Simulation summary

crystal; space group; method; computed band-gap energy [eV]; observed
vanadium aluminum boride (VAl3B4); R-3m; r²SCAN; 0.00; -
indium gallium sulfide (InGaS3); R3m; r2SCAN+rVV10; 1.46; InGaS3 (P61): band gap = 2.73 eV (imaging spectroscopic ellipsometry)
ilmenite-type ZnGeO3; R-3; evGW0; 5.01; -
LiBi(CO3)2; R-3; DD-r2SCANH with spin-orbit coupling; 5.54; -